## aluminum antimonide, at 2 GPa
HSEsol results
calculated band-gap energy: 1.71 eV
expt.: AlSb (F-43m) at ambient pressure: band gap = 1.68 eV (27 K)

## trigonal yttrium oxyfluoride, at 5 GPa
WC results
calculated band-gap energy: 5.02 eV
expt.: YOF (R-3m) at ambient pressure: band gap = 7.2 eV (powder)